| crystal | symmetry | case | expt. | theory | result |
|---|---|---|---|---|---|
| LuAuGe | P63mc | +3% biaxial strain in the (0001) plane | unstrained LuAuGe (P63mc): a = 4.377, c = 7.117 Å (single crystal, 295 K, single-crystal X-ray diffraction) | DFT-PBEsol | a 4.512 angstrom; c lattice constant 6.875 angstrom; density ρ 12.18 g/cm^3; avg. NN distance r_NN 2.766 angstrom; distance from gold to the closest atom in its first coordination shell 2.685 angstrom; maximum distance from Au to its first-shell neighbors 2.930 angstrom |
| rock-salt strontium sulfide | Fm-3m | at 6 GPa | SrS (Fm-3m) at ambient pressure: a = 6.02 Å (298 K), density 3.643 g/cm³ | DFT-PBEsol | a 5.796 angstrom; density ρ 4.084 g/cm^3; avg. NN distance r_NN 2.898 angstrom; distance from strontium to the closest atom in its first coordination shell 2.898 angstrom; maximum distance from Sr to its first-shell neighbors 2.898 angstrom; volumetric change -8.811 % |
| B2 ScAg | Pm-3m | - | a = 3.412 Å (CsCl type, 298 K) | DFT-PBEsol | a 3.383 angstrom; density ρ 6.552 g/cm^3; avg. NN distance r_NN 2.930 angstrom; mean bond length at the Ag site for 8-fold coordination 2.930 angstrom |
| O3-NaRhO2 | - | - | a = 3.097, c = 15.527 Å (diffraction) | DFT-PBEsol | a 3.122 angstrom; c lattice constant 15.23 angstrom; density ρ 6.119 g/cm^3; avg. NN distance r_NN 2.138 angstrom; distance from oxygen to the closest atom in its first coordination shell 2.060 angstrom; maximum distance from O to its first-shell neighbors 2.060 angstrom |
| rock-salt barium sulfide | - | at 1.5 GPa | BaS (cubic, Fm-3m) at ambient pressure: density 4.25 g/cm³ (298 K); BaS (rocksalt, Fm-3m) at ambient pressure: a = 6.37 Å (298 K) | DFT-PBEsol | a 6.279 angstrom; density ρ 4.544 g/cm^3; avg. NN distance r_NN 3.140 angstrom; distance from sulfur to the closest atom in its first coordination shell 3.140 angstrom; maximum distance from S to its first-shell neighbors 3.140 angstrom; volumetric change -2.953 % |
| ordered Mg0.5Zn0.5O | P4/mmm | +2.4% biaxial strain in the (001) plane | - | DFT-PBEsol | a 3.074 angstrom; c lattice constant 4.154 angstrom; density ρ 5.148 g/cm^3; avg. NN distance r_NN 2.077 angstrom; distance from magnesium to the closest atom in its first coordination shell 2.077 angstrom; maximum distance from Mg to its first-shell neighbors 2.174 angstrom |
| rock-salt sodium chloride | - | - | a = 5.63 Å (NaCl type, 298 K), density 2.16 g/cm³ (face-centred cubic) | DFT-PBEsol | a 5.589 angstrom; density ρ 2.224 g/cm^3; avg. NN distance r_NN 2.794 angstrom; distance from chlorine to the closest atom in its first coordination shell 2.794 angstrom; maximum distance from Cl to its first-shell neighbors 2.794 angstrom |
| rock-salt rubidium iodide | - | - | a = 7.32 Å (rocksalt), density 3.48 g/cm³ | DFT-PBEsol | a 7.301 angstrom; density ρ 3.624 g/cm^3; avg. NN distance r_NN 3.651 angstrom; mean bond length at the Rb site for 6-fold coordination 3.651 angstrom |